DFT results

crystal, symmetry, system, theory, cell volume per atom [Å³ per atom], observed
cubic Ta, Im-3m, -, vdW-DF-cx, 17.8, volume 18.01 Å³/atom (diffraction)
monoclinic GeAs2S2Te2, Cm, at p = 2 GPa, DFT (PBEsol), 23.9, -
Ti3Mo3Co7, R3m, -, DFT (r2SCAN), 12.5, -
tetragonal Si2CGe, P-4m2, -, PET-OMAD-S (machine-learned potential), 15.0, -